First-principles data

* NaC$_{9}$H$_{7}$O$_{7}$ (space group #2): r²SCAN lattice constant c 10.56 Å, density ρ 1.731 g/cm³, average nearest-neighbor distance 1.195 Å, shortest bond length from O to its first coordination sphere 0.972 Å [experiment: a = 7.053, b = 7.124, c = 10.566 Å (single crystal, 296 K, single-crystal X-ray diffraction, on the paper's own axes)]
* Ni$_{4}$HfSi$_{3}$ (space group #35): GGA-PBEsol (remark: doubtful) lattice constant c 5.573 Å